Simulation summary

## Sn3Pb3Si2 [Pmm2]
PET-OMat-S (machine-learned potential) results
formation energy per atom: 0.25 eV/atom

## InGaBAs3 [P3m1, #156]
SevenNet-l3i5 (machine-learned potential) results
stiffness matrix element C44: 19.95 GPa

## indium(I) sulfide [Pn-3m, #224]
PBEsol results
electronic density of states near the Fermi level (within about 0.2 eV): 0.981 states/eV per atom

## CoNi4Si10 [R-3m, #166]
MACE-MPA-0 (machine-learned potential) results
remark: without LO-TO splitting
top zone-centre optical mode: 345 cm⁻¹

## magnesium antimonide [P-3m1, #164], in the unit cell of Mg3Bi2
PBEsol+SOC results
bulk modulus B0: 32 GPa
experimental value: unstrained Mg3Sb2 (trigonal CaAl2Si2-type, P-3m1): bulk modulus 38 GPa (300 K, equation of state fit to powder XRD)

## calcium disulfide [I4/mmm, #139]
MACE-MPA-0 (machine-learned potential) results
wavenumber of the lowest-lying optical phonon at the Brillouin zone centre (negative if imaginary): 57.58 cm⁻¹

## rhombohedral RbGeI3 [R3m]
MS2 results
calculated band-gap energy: 0.90 eV

## GaVSn2 [R3m], on the lattice of GaVGe2
LDA results
electronic density of states near the Fermi level (within about 0.2 eV): 0.699 states/eV per atom
average Fermi velocity: 4.404 10⁵ m/s

## Cs2ClBr [P4/mmm, #123], biaxial ε∥ = -1.5%, (001) plane
MACE-MPA-0 (machine-learned potential) results
strain energy: 1.997 meV atom⁻¹
mean in-plane normal stress in the tension-positive convention: -0.552 GPa

## ScHf3Al12 [P4mm]
PBEsol results
electronic density of states near the Fermi level (within about 0.4 eV): 0.293 states/eV per atom

## Bi2MoO6 [Cmce]
PBEsol results
calculated band-gap energy: 0.18 eV
experimental value: Bi2MoO6 (orthorhombic Aurivillius, Pca21): band gap 2.56 eV (powder, UV-vis diffuse reflectance)

## θ-aluminum oxide, [001] axis strained by +2.4%, remaining dimensions unchanged
rigid-ion Morse (force field) results
strain energy: 6.454 meV atom⁻¹
uniaxial stress σ (positive in tension): 9.495 GPa

## HfZrTi2N4 [Pmmm, #47], (010) biaxial strain, ε∥ = +1.6%, ε⊥ = 0
MACE-MPA-0 (machine-learned potential) results
remark: without LO-TO splitting
top zone-centre optical mode: 530 cm⁻¹

## Cs2SnBrI5 [I4mm]
PBE results
formation energy per atom: -1.10 eV/atom

## NaLiNi2O4 [C2/m, #12], biaxial ε∥ = +2%, (001) plane
PBE results
calculated band-gap energy: 0.00 eV

## CsCl-type CuZr, biaxial ε∥ = +1.5%, (111) plane
PBEsol results
average volume per atom: 17.2 A^3/atom